First-principles data

## monoclinic HfO2 (P2_1/c, no. 14), (001) biaxial strain, ε = -0.75%
PBEsol results
remark: without LO-TO splitting
top zone-centre optical mode: 783 cm⁻¹
lab value: unstrained HfO2 (P21/c): highest zone-centre phonon 773 cm⁻¹ (Raman scattering)